When LiGdS2 (R-3m, no. 166) is calculated with r2SCAN, the formation energy is -2.1 eV per atom.
When Ba5Si8O21 (C2/c, no. 15) is calculated with r2SCAN, the formation energy is -3.2 eV per atom.
When Hg2CdTe2Se (Cmc21) is calculated with r2SCAN, the formation energy is -0.4 eV per atom.
When PbY5Te4 (I4/m, no. 87) is calculated with r2SCAN, the formation energy is -1.4 eV per atom.
We ran rev-vdW-DF2 on Ca2Bi2Te5 (P-3m1) and found that its formation energy is -0.9 eV per atom.
When Cd2Ge2Sb3P (C2, no. 5) is calculated with r2SCANh, the formation energy is -0.1 eV per atom.
When Sr4Cu2O7 (C2/m, no. 12) is calculated with r2SCAN, the formation energy is -2.1 eV per atom.
When β-KBiS2 is calculated with r2SCAN+rVV10, the formation energy is -1.0 eV per atom.
When Rb2Ga2Sb2O7 (P-3m1, no. 164) is calculated with r2SCAN, the formation energy is -1.9 eV per atom.
We ran r2SCAN on Mg4ZnO5 (C2/m, no. 12) and found that its formation energy is -2.7 eV per atom.
We ran r2SCAN+rVV10 on SrCuSn2 (Cmcm) and found that its formation energy is -0.5 eV per atom.
When LiSr8 (I4/mmm) is calculated with r2SCAN, the formation energy is 0.0 eV per atom.
We ran r2SCAN on HfNb3C4 (Cmmm, no. 65) and found that its formation energy is -0.8 eV per atom.
When Hf2Rh3Cd (P-3m1, no. 164) is calculated with r2SCAN, the formation energy is -0.8 eV per atom.
We ran r2SCAN on Co2Cu3 (R-3m, no. 166) and found that its formation energy is 0.1 eV per atom.
When LaCuGa3 (P4/nmm, no. 129) is calculated with r2SCAN, the formation energy is -0.6 eV per atom.
When YAg8Al7O16 (P-3m1, no. 164) is calculated with r2SCANh, the formation energy is -2.2 eV per atom.
We ran r2SCAN on ZrPd5Si (P4/mmm) and found that its formation energy is -0.8 eV per atom.
We ran r2SCAN on Hf2Te (P63/mmc, no. 194) and found that its formation energy is -0.5 eV per atom.
When Ti2Cu3 (P4/nmm) is calculated with r2SCAN, the formation energy is -0.1 eV per atom. When it is measured, the formation enthalpy is -46.8 kJ/mol, or -0.09701 eV/atom (calorimetry).
When CuHgInTe3 (I-42d, no. 122) is calculated with HSE06, the formation energy is -0.4 eV per atom.
We ran r2SCAN+rVV10 on carlfriesite (CaTe3O8) and found that its formation energy is -1.6 eV per atom.
We ran r2SCAN+rVV10 on Cu2CdSiS4 (Pc, no. 7) and found that its formation energy is -0.6 eV per atom.
When Mg2Cu3Zn (P-3m1) is calculated with r2SCAN+rVV10, the formation energy is -0.1 eV per atom.
We ran r2SCAN on ζ′-Ag2Ga and found that its formation energy is 0.0 eV per atom.
We ran r2SCAN+rVV10 on KNaS2 (P-62m) and found that its formation energy is -1.0 eV per atom.
We ran PBEsol on MgNi5As2 (Immm, no. 71) and found that its formation energy is -0.3 eV per atom.
We ran r2SCAN on beta-NbH and found that its formation energy is -0.3 eV per atom.
When Cs3Eu4CdMo8O32 (P1, no. 1) is calculated with r2SCAN, the formation energy is -2.4 eV per atom.
We ran r2SCAN on Li5MgPb3 (P63/mcm, no. 193) and found that its formation energy is -0.3 eV per atom.
We ran r2SCAN+rVV10 on CuCrAs2S6 (C2/c, no. 15) and found that its formation energy is -0.3 eV per atom.
When Pb3TiO5 (P4mm, no. 99) is calculated with HSE06, the formation energy is -1.7 eV per atom.